DFT results

ordered In₀.₄Al₀.₆P₀.₂As₀.₈ in Imm2, no. 44 (+3% biaxial strain in the (001) plane, other dimensions held) was studied in TASK, where its calculated band gap equals 2.01 eV.
Within MACE-MPA-0 (machine-learned potential), ordered MgTe₀.₂Se₀.₈ in Immm, no. 71 is found to have a shear modulus (Hill average) of 37.17 GPa, a Young's modulus (Hill average) of 91.91 GPa, a Poisson's ratio (Hill average) of 0.236, a longitudinal speed of sound in a polycrystal of 5.023 km/s, a transverse speed of sound in a polycrystal of 2.951 km/s and an elastic Debye temperature of 347.6 K.
ScIr2Ga4 in R-3m was studied in DFT (r2SCAN), where its volume equals 16.0 Å³ per atom.
Ca₃O₃S₄Ta₂ in P6₃, no. 173 was studied in OFR2 (remark: doubtful: the average over energy may be far from the value at the Fermi level itself, and can even change the other way), where its density of states within about 0.4 eV of the Fermi level equals 0.261 states/eV per atom.
Within vdW-DF-cx, AlNi₅Se₂ in I4/mmm, no. 139 (remark: doubtful: it includes the strain energy of another functional's geometry) is found to have a formation energy of -0.35 eV per atom.
Within PBEsol+DMFT, CdCu2O3 in Cmmm is found to have a largest lasting moment of a d shell in the paramagnet of 0.794 μB and a largest instantaneous moment of a d shell of 0.922 μB.
Within optB88-vdW, O₆Sc₂Sr₃ in I4/mmm, no. 139 (+6.75% shear strain between [100] and [001]) is found to have a calculated smallest direct gap of 2.634 eV.
In3AlNSb3 in P3m1 was studied in hybrid DFT (HSE06), where its volume equals 28.3 Å³ per atom.
Within Hartree-Fock, ordered PdTe₀.₅Se₀.₅S in P2₁, no. 4 is found to have a calculated band gap of 8.13 eV.
Within WC, Ti4Si3Ge in P2/m (+4.5% uniaxial strain along [100]) (remark: doubtful) is found to have an energy relative to the unstrained cell of 9.907 meV/atom.
Hf₃In₃IrPd in P-6, no. 174 was studied in SevenNet-l3i5 (machine-learned potential), where its elastic constant C44 equals 29.66 GPa, its Poisson's ratio (Hill average) equals 0.381, its longitudinal speed of sound in a polycrystal equals 3.574 km/s, its transverse speed of sound in a polycrystal equals 1.568 km/s and its elastic Debye temperature equals 192.7 K.
Within PET-MAD-S 1.6 (machine-learned potential), LuBiO4 in P21/c (-0.5% uniaxial strain along [001]) is found to have an energy relative to the unstrained cell of 0.192 meV/atom and a uniaxial stress, positive in tension of -0.959 GPa.
Within DFT (PBEsol), NaSe₂Tm in R-3m, no. 166 is found to have a magnetic moment of 0.46 μB per atom.
Within hybrid DFT (HSE06), Cd4HgSe2Te3 in R3m (at 4 GPa) is found to have a calculated smallest direct gap of 0.891 eV.
Within SevenNet-0 (machine-learned potential), Ag₂BaSe₃SnTe in P1, no. 1 is found to have a formation energy of -0.72 eV per atom.
Within DFT (PBEsol), CCr₂N₂Nb₂ in Imm2, no. 44 (remark: doubtful) is found to have a volume of 10.6 Å³ per atom.
Bi₂PSc₃ in P-3m1, no. 164 was studied in SevenNet-0 (machine-learned potential), where its formation energy equals -1.02 eV per atom.
Within PBEsol+U, Ag2FeCuP2O8 in P-4 (+3% uniaxial strain along [001]) is found to have a magnetic moment of 0.36 μB per atom.
CGe₃Si₃Sn in P3m1, no. 156 was studied in DFT (r2SCAN), where its lattice constant a equals 3.812 Å, its lattice constant c equals 12.65 Å, its density equals 4.516 g/cm³ and its mean distance to the nearest neighbour equals 2.242 Å.
Mg₃N₃P in P6₃/mmc, no. 194 was studied in PET-OMat-S (machine-learned potential), where its formation energy equals -0.45 eV per atom.
Pb₃SeTe₂ in Immm, no. 71 was studied in AM05, where its formation energy equals -0.46 eV per atom.
Within SevenNet-0 (machine-learned potential), As₃In₇NP₃ in R3m, no. 160 (remark: without LO-TO splitting) is found to have a highest zone-center phonon of 465 cm⁻¹.
KNa2Au3AsP in P1 was studied in DFT (PBEsol), where its energy relative to the R3m order equals 0.625 meV/atom.
Experiment gives VS (P63/mmc) at ambient pressure a volume of 14.21 Å³/atom (diffraction). NiAs-type vanadium monosulfide (at 10 GPa) was studied in AM05, where its volume equals 12.1 Å³ per atom.